First-principles data

Sr2K2AsPO8 in Amm2 was studied in DFT-PBEsol, where its mean atomic volume equals 16 Å³ per atom. Within DFT-PBEsol, HfSc3Ir2 in Fmm2 is found to have a mean atomic volume of 20 Å³ per atom. HgZn4SSe4 in I-4m2 was studied in DFT (r2SCAN), where its mean atomic volume equals 23 Å³ per atom. Within MS-PBEl, PbTe3 in P4/mmm is found to have a mean atomic volume of 33 Å³ per atom. Within hybrid DFT (HSE06), Rb2AuI in Fm-3m is found to have a mean atomic volume of 41 Å³ per atom. Within hybrid DFT (HSE06), Ga3Al2N3P2 in R3m is found to have a mean atomic volume of 14 Å³ per atom. Eu2FeH6 in Fm-3m was studied in MACE-MPA-0 (machine-learned potential), where its mean atomic volume equals 11 Å³ per atom. Cd3HgZn2Te6 in P3m1 (at 1.5 GPa) was studied in vdW-DF-C09, where its mean atomic volume equals 32 Å³ per atom. Within SCAN, YAlCO in P6_3mc is found to have a mean atomic volume of 13 Å³ per atom. ZnAsS in Pmn2_1 was studied in r²SCAN+rVV10, where its mean atomic volume equals 19 Å³ per atom. HfVAl6 in P4/mmm was studied in DFT (r2SCAN), where its mean atomic volume equals 16 Å³ per atom. Within MS1, In2Ga3AlP6 in P3m1 is found to have a mean atomic volume of 22 Å³ per atom. TiNbVW in F-43m ((001) plane strained biaxially by -0.75%) was studied in PET-OMAD-S (machine-learned potential), where its mean atomic volume equals 15 Å³ per atom. TaPt in Pmma (+1% uniaxial strain along [001]) was studied in hybrid DFT (HSE06), where its mean atomic volume equals 16 Å³ per atom. Sn5Pb4Si3 in P3m1 was studied in DFT-PBEsol, where its mean atomic volume equals 33 Å³ per atom. PbSnSSe in R3m (at 0.5 GPa) was studied in r²SCAN+SOC, where its mean atomic volume equals 27 Å³ per atom. RbSrRhF6 in P312 was studied in DFT-PBEsol, where its mean atomic volume equals 17 Å³ per atom. CoNiAl5 in Cm was studied in MACE-MPA-0 (machine-learned potential), where its mean atomic volume equals 14 Å³ per atom. VMo2 in Cmcm was studied in DFT-PBEsol, where its mean atomic volume equals 15 Å³ per atom. Within SevenNet-l3i5 (machine-learned potential), CuHg2BS4 in I-4 is found to have a mean atomic volume of 20 Å³ per atom. As measured, SiS2 (I-42d) at ambient pressure has a volume of 21.34 Å³/atom (diffraction). Within DFT-PBEsol, silicon(IV) sulfide in P3_221 (at 1.5 GPa) is found to have a mean atomic volume of 20 Å³ per atom. Ag7TaO6 in R3 was studied in optB88-vdW, where its mean atomic volume equals 16 Å³ per atom. Ca2Al3 in Fdd2 was studied in hybrid DFT (HSE06), where its mean atomic volume equals 25 Å³ per atom. YIrH6 in R-3m was studied in vdW-DF2, where its mean atomic volume equals 9 Å³ per atom.